Simulation summary

LaTaO4 (space group #88), (101) facet, 4.9 Å thick layer; vdW-DF-C09; electron affinity (EA) 2.38 eV
AgCl (space group #160), (11-20) facet, 10.4 Å thick layer; PBEsol; theoretical direct band gap 1.569 eV; vs lab value: bulk AgCl (Fm-3m): smallest direct gap = 5.1 eV (roughly, at an unstated temperature, from the absorption edge)
Ga7P3As3Sb (space group Cm), neutral Sb-on-As antisite (site 3 of 3), 42-atom cell, from the pure elements; TM (remark: doubtful: it includes the strain energy of another functional's geometry); defect formation energy 0.65 eV
HfCu2Al (space group #194), silicon on the aluminum site, 1 out of 8; HSE06; mean density of states in a window of roughly ±0.4 eV centred on EF 0.265 states/eV per atom